{"formula": "TiTeSe2S2", "sg": "P-1", "xc": "LDA", "volume [Å³/atom]": 22.0}
{"formula": "Ca3GeO", "sg": "Imma, No. 74", "case": "(001) in-plane biaxial strain of +2.25%", "experimental value": "unstrained Ca3GeO (Pm-3m): volume = 21.14 Å³/atom (diffraction)", "xc": "r2SCAN+D3(BJ)", "volume [Å³/atom]": 21.2}
{"formula": "Heusler Co2FeSi", "case": "(001) in-plane biaxial strain of +0.75%", "experimental value": "unstrained Co2FeSi (L2_1 full Heusler, Fm-3m): ordered moment = 2.6 μB (for Fe, 300 K, XMCD at L2)", "xc": "PBEsol", "density of states within about 0.2 eV of the Fermi level [states/eV per atom]": 1.169, "mean Fermi velocity [10⁵ m/s]": 2.158, "spin polarisation near the Fermi level [%]": -68.30, "largest spin moment on one atom [μB]": 2.727, "energy relative to the unstrained cell [meV/atom]": 1.012, "mean in-plane stress, positive in tension [GPa]": 1.683}
{"formula": "BaPtAlSn2", "sg": "Imm2", "xc": "HSE06", "density of states within about 0.2 eV of the Fermi level [states/eV per atom]": 0.266}